{"compound": "SrMgIrO₆", "space_group": "P312, no. 149", "method": "HSE06", "calculated band gap E_g [eV]": 0.73}
{"compound": "MgZrCl₆", "space_group": "P3̄1c, no. 163", "method": "r2SCAN+rVV10", "ΔE_hull [meV per atom]": 0.0, "cohesive energy E_c [eV per atom]": 4.15, "calculated density [g/cm3]": 2.68}
{"compound": "Ni₈Pd₂Cu", "space_group": "P1̄, no. 2", "method": "r²SCAN", "Ni–Ni nearest-neighbor distance [Å]": 2.42, "minimum Ni–Cu interatomic distance [Å]": 2.48, "minimum Pd–Cu interatomic distance [Å]": 2.52}
{"compound": "TlMnScBr₆", "space_group": "P3̄1c, no. 163", "method": "r2SCAN+U+rVV10 shifted to the HSE06 gap", "energy at which direct absorption first reaches 1 per micrometre [eV]": 3.77, "calculated onset–gap separation (E_onset − E_gap) [eV]": 0.10, "energy at which direct absorption first reaches 10 per micrometre [eV]": 3.98, "direct absorption coefficient at 589 nm [per μm]": 0.00, "ideal solar cell efficiency η (thickness L = 0.5 μm, direct absorption) [%]": 0.3}
{"compound": "La₂Mg₆Si₃", "space_group": "P6̄2m, no. 189", "method": "r²SCAN", "average La Bader charge [e]": 1.40, "average Si Bader charge [e]": -2.87}
{"compound": "PdSnSe2", "space_group": "Pmn21", "method": "r²SCAN", "DOS at the Fermi level (SOC included) [per eV per atom]": 0.24}
{"compound": "C₆H₇Br₂NO", "space_group": "P2₁/c, no. 14", "method": "r2SCAN+rVV10", "electron occupation of the 2p subshell per nitrogen atom": 3.5, "occupied N 2p band center relative to the valence band maximum [eV]": -3.31, "electron occupation of the 4p subshell per bromine atom": 5.0, "occupied Br 4p band center relative to the valence band maximum [eV]": -1.77}
{"compound": "MoSeS", "space_group": "P-3m1", "method": "HSE06", "calculated smallest direct gap [eV]": 2.00, "calculated band gap with SOC [eV]": 1.29, "experiment": "MoSeS (P3m1): band gap 1.96 eV (film, 1 layer, 13 K, scanning tunnelling spectroscopy)"}
{"compound": "Hf₂AgGa₃", "space_group": "Cm, no. 8", "method": "r²SCAN", "electron occupation of the 4p subshell per gallium atom": 2.4, "occupied Ga 4p band center relative to the Fermi level [eV]": -3.57}
{"compound": "Ni₂IrGa", "space_group": "F4̄3m, no. 216", "method": "r²SCAN", "calculated band gap with SOC [eV]": 0.00}
{"compound": "LaFe₅Ga₇", "space_group": "Imm2, no. 44", "method": "r²SCAN", "La magnetic moment [μ_B]": -0.09}
{"compound": "Sc₄Ir₂ZnGa", "space_group": "R3̄m, no. 166", "method": "r²SCAN", "V_zz(Zn) [×10²¹ V/m²]": -0.09, "asymmetry parameter of the electric field gradient at Zn": 0.00, "Zn quadrupolar coupling constant C_Q (absolute value) [MHz]": 0.261, "highest ν_NQR(Zn) [MHz]": 0.078, "V_zz(Ga) [×10²¹ V/m²]": 0.09, "asymmetry parameter of the electric field gradient at Ga": 0.00}